DFT results

r2SCAN+D3(BJ)-ATM gives CaS3 (space group Aea2, No. 41) a lowest optical-branch frequency at the BZ center (negative for an imaginary mode) of -48.12 cm-1.
BEEF-vdW gives Hf2GeN4 (space group I-42d, No. 122) (uniaxial strain ε = -1.2% along [001]) a mean atomic volume of 12.9 Å³/atom.
AM05+U predicts that BaCo2F6 (space group P-31m, No. 162) (+2.4% strain along the [11-20] axis, no transverse cell relaxation) has a total magnetic moment per atom of 0.67 μB per atom.
r²SCAN gives RuB (space group P-6m2) (+2% biaxial strain in the (10-10) plane) (remark: without LO-TO splitting) a highest optical phonon frequency at Γ of 516 cm-1.
SevenNet-0 (machine-learned potential) gives BeZnHg4TeSe5 (space group Cm) a bulk modulus of 45 GPa.
vdW-DF3-opt2 predicts that Sc2GaZr3N6 (space group C2/m, No. 12) has an average DOS within approximately ±0.4 eV of the Fermi level of 0.255 states/eV per atom and an enthalpy of mixing ΔH_mix from the P4/mmm end members ScZrN2 and GaZrN2 of 24.49 meV per atom.
r²SCAN gives Cd4PbS3Te2 (space group R3m) a mean atomic volume of 31.1 Å³/atom.
r²SCAN predicts that Zn2GeSiAs4 (space group I-4, No. 82) has an a-axis lattice constant of 5.640 Å, a c of 11.06 Å, a volumetric mass density of 5.014 g/cm³, an average nearest-neighbor distance of 2.397 Å and an average bond length from As to its 4 closest atoms of 2.427 Å.
MACE-MPA-0 (machine-learned potential) gives wurtzite-stannite Cu2CdSiS4 (under an applied pressure of 2.5 GPa) a mean atomic volume of 19.1 Å³/atom. In experiments on Cu2CdSiS4 (Pmn21) at ambient pressure, the volume is 19.24 Å³/atom (diffraction).
N12 gives VGeSb (space group I4mm, No. 107) a mean atomic volume of 16.4 Å³/atom.
HISS gives MgYCuZn (space group F-43m) (on the lattice of MgScCuZn) an average DOS within approximately ±0.2 eV of the Fermi level of 0.408 states/eV per atom and an average vF of 6.387 10⁵ m/s.
optB88-vdW predicts that PtMn (space group P4/mmm, No. 123) ((110)-plane biaxial strain: +1.5%) has a mean atomic volume of 14.8 Å³/atom. Measurements on unstrained PtMn (P4/mmm) find a volume of 14.66 Å³/atom (diffraction).